Simulation summary

crystal; symmetry; case; theory; remark; computed band gap E_g [eV]; expt.
germanium oxide; -; (0001)-cut slab, about 10 Å thick, with Se for the outermost O; HSE06; doubtful: the step to a band edge, which was taken from another method's bands, may not hold here; 0.28; -
Sn2GeSi; R3m; -; HSEsol; -; 0.48; -
HfZrO4; P21; (001) surface, 5.2 Å film; HSE06@PBE; -; 4.40; -
Cu2InAlSe4; P-3m1; (11-20) surface, 3.9 Å film; LDA; -; 1.99; -
Al3P2As; Imm2; -; HSE06@PBE; -; 2.15; -
alpha-gallia; R-3c; (0001) surface plane, 11.2 Å film; HSE06@PBE; -; 4.55; bulk Ga2O3 (α, corundum, R-3c): band gap = 5.1 eV
titanium; -; (001)-cut slab, about 12 Å thick; GGA-PBE; -; 0.00; -
orthorhombic lead difluoride; -; -; LDA; -; 4.06; PbF2 (cubic, Fm-3m): band gap = 5.0 eV
rock-salt barium sulphide; Fm-3m; (110) surface plane, 20.2 Å film; GGA-PBEsol; -; 1.55; bulk BaS (NaCl type, Fm-3m): band gap = 3.81 eV (single crystal, 2 K, indirect, X conduction band to Γ valence band)
Al2InScO6; R3; -; PW91; -; 3.43; -
3R-tungsten disulphide; R3m; two-dimensional crystal, 3 layers; rev-vdW-DF2; -; 1.22; WS2 (3-layer polytype, R3m): optical gap = 1.7 eV (nanostructure, 2 layers, photoluminescence)
beta-Ge3N4; P63/m; -; HSE06@PBE; -; 3.28; -
Hg2MgTe3; I-4m2; (100) surface plane, 4.6 Å film; HSE06@PBE; -; 2.17; -
Ga3AlP2As2; Fmm2; -; PBEsol+D3(BJ)+SOC; -; 1.04; -
TlAgTe; Pnma; (010) surface plane, 4.9 Å film; HSE06@PBE; -; 1.10; -
PtS2; P-3m1; sheet, 3 layers; HSE06; -; 1.09; PtS2 (1T layered, P-3m1): band gap = 1.03 eV (few layers, film, 3.8 nm, 77 K, STS)
thortveitite (Sc2Si2O7); C2/m; -; GW (G0W0 from PBEsol); -; 7.32; -
1T-hafnium diselenide; P-3m1; two-dimensional crystal, 4 layers; GLLB-SC; -; 1.00; bulk HfSe2 (P-3m1): band gap = 1.13 eV
strontium carbonate; Pnma; (110) surface plane, 11.2 Å film; PBE0@PBE; -; 5.91; -
wurtzite boron nitride; -; (11-20) surface plane, 5.1 Å film; GGA-PBE; -; 3.93; bulk BN (hexagonal, P63/mmc): band gap = 6.4 eV (approximate)
bcc iron; -; -; MS2; -; 0.00; band gap = 0 eV (a metal, no gap)
SiTe2; I-42d; (110) surface, 6.7 Å film; GGA-PBEsol; -; 1.01; -
cubic perovskite lanthanum aluminum oxide; -; -; HSE06@PBE; -; 5.10; LaAlO3 (perovskite, R-3c): band gap = 5.6 eV
diamond cubic Si; Fd-3m; (110) surface, 7.7 Å film, hydrogen-capped; SCAN; -; 1.48; bulk Si (diamond cubic, Fd-3m): band gap = 1.17 eV (0 K, literature experimental gap versus temperature)